DFT results

## burnt lime
OFR2 results
volume per atom: 14 Å³/atom
experiment: volume 13.92 Å³/atom (300 K, diffraction)

## ZnAlNO (space group Pmc2₁)
r2SCAN+D3(BJ)-ATM results
formation energy from the elements: -1.7 eV/atom

## L12 Pt₃In (space group Pm3̄m), uniaxially strained by +0.75% along [111]
SCAN+rVV10 results
electronic DOS in a window of about ±0.2 eV centered on the Fermi energy: 0.657 states/eV per atom
mean Fermi velocity ⟨vF⟩: 4.165 10⁵ m/s
strain energy Es: 0.615 meV atom⁻¹
axial stress under uniaxial loading (tensile positive): 1.794 GPa

## K₃Sc₂AlSb₃H₃ (space group R3)
r2SCAN+SOC results
hole eff. mass (directional harmonic avg.): 2.878 m0

## Zn₄OTeS₂ (space group P4̄2m)
r2SCAN results
remark: doubtful
hole eff. mass (directional harmonic avg.): 0.260 m0

## Na2LiZr3Rh3Sn3 (space group Imm2)
r2SCAN results
formation energy from the elements: -0.6 eV/atom

## ordered Cd₀.₂Hg₀.₆Zn₀.₂Se (space group R3m)
Stillinger-Weber (force field) results
softest optical mode frequency at q = 0 (negative if unstable): 27.39 cm-1

## In₂GaAl₃P₆ (space group P4̄m2)
PET-OMAD-S+D3(BJ) (machine-learned potential) results
formation energy from the elements: -0.4 eV/atom

## IrW₃O₈ (space group Immm)
TM results
formation energy from the elements: -1.6 eV/atom

## InSnCrF₆ (space group P3)
DD-r2SCANH results
magnetic moment per atom: 0.3 μB per atom

## hexagonal gallium monotelluride, +1.8% shear, axes [112̄0] and [11̄00]
HSE06+D3(BJ) results
calculated Eg^dir: 1.481 eV
strain energy Es: 0.928 meV atom⁻¹
shear stress: 0.601 GPa
experiment: GaTe (P63/mmc): smallest direct gap 1.45 eV (film, optical transmission)

## Hf2PtS5Se (space group P3m1), +1% uniaxial strain along [1-100]
HSE06+D3(BJ) results
calculated bandgap: 1.0 eV

## Y₄PdZn (space group P4/mmm)
LDA results
electronic DOS in a window of about ±0.2 eV centered on the Fermi energy: 1.209 states/eV per atom

## Na₂CaHfTe₄ (space group P2/m), (001) plane strained biaxially by -0.8%
rev-vdW-DF2 results
strain energy Es: 0.822 meV atom⁻¹
mean in-plane normal stress in the tension-positive convention: -0.544 GPa

## Bi₂AsN (space group P4/mmm), in the Y₂AsN lattice
PBEsol results
electronic DOS in a window of about ±0.2 eV centered on the Fermi energy: 0.256 states/eV per atom
mean Fermi velocity ⟨vF⟩: 6.302 10⁵ m/s

## ordered CuGa₀.₅Al₁.₅ (space group P4̄m2)
vdW-DF2 results
electronic DOS in a window of about ±0.2 eV centered on the Fermi energy: 0.295 states/eV per atom

## MgZr4Ag (space group P4/mmm)
r2SCAN+SOC results
calculated bandgap: 0.0 eV

## Ca₂HfS₄ (space group I4/mmm)
optPBE-vdW results
hole eff. mass (directional harmonic avg.): 0.730 m0

## ordered Cd₀.₅Hg₀.₅S (space group I4̄2d), (100) plane strained biaxially by +1%
Stillinger-Weber (force field) results
strain energy Es: 1.538 meV atom⁻¹
mean in-plane normal stress in the tension-positive convention: 0.975 GPa

## boron subarsenide (B₆As)
PBEsol results
highest zone-center phonon frequency of the computed cell: 1018 cm-1

## CaMg2PAs (space group P3m1)
PBEsol results
volume per atom: 22 Å³/atom

## CrRu₂Zn (space group Fm3̄m), under 10 GPa
SCAN results
calculated bandgap: 0.0 eV

## NaAlSe₂ (space group C2/c), ε_biax = +1.6% in the (001) plane, all other strains zero
HSE06 results
softest optical mode frequency at q = 0 (negative if unstable): 53.88 cm-1

## NiCu3In2 (space group P-3m1), -1.2% biaxial strain in the (10-10) plane
HSE06 results
electronic DOS in a window of about ±0.2 eV centered on the Fermi energy: 0.257 states/eV per atom
strain energy Es: 2.999 meV atom⁻¹
mean in-plane normal stress in the tension-positive convention: -2.201 GPa

## Hf2V3Co (space group R-3m)
r2SCAN results
electronic DOS in a window of about ±0.2 eV centered on the Fermi energy: 0.639 states/eV per atom
orientationally averaged unscreened plasma frequency: 2.736 eV
bare in-plane plasma frequency ωp,ab: 2.601 eV
intraband plasma frequency ωp (E ∥ c): 2.989 eV
orientation-averaged ρλ product: 22.01 10⁻¹⁶ Ω m²
basal-plane ρλ: 25.45 10⁻¹⁶ Ω m²

## rubidium niobate (space group R3m), in the KNbO₃ lattice
PBEsol results
remark: without LO-TO splitting
top zone-centre optical mode: 553 cm-1

## AsSe₂S₃F (space group P1)
LDA results
hole eff. mass (directional harmonic avg.): 0.647 m0

## CaAgCu₄ (space group F4̄3m)
PET-MAD-S 1.6 (machine-learned potential) results
volume per atom: 15 Å³/atom

## Nb3Au2 (space group I4/mmm), -1.5% uniaxial strain along [100]
PBEsol results
volume per atom: 17 Å³/atom
experiment: unstrained Nb3Au2 (I4/mmm): volume 17.34 Å³/atom (diffraction)

## MnFeAl₄ (space group P4/mmm)
PBEsol results
cell parameter a: 2.990 Å
unit cell dimension c: 8.542 Å
calculated density: 4.755 g/cm³
avg. NN distance rNN: 2.486 Å
average distance from Fe to its 8 nearest neighbors: 2.476 Å

## Ta3CN2 (space group Amm2)
HSE06 results
calculated bandgap: 0.0 eV

## NbMo (space group Imma)
PET-OMAD-S (machine-learned potential) results
elastic Debye temperature θD: 345.1 K
experiment: Nb0.5Mo0.5 (alloy, bcc, Im-3m): Debye temperature 380 K (calorimetric)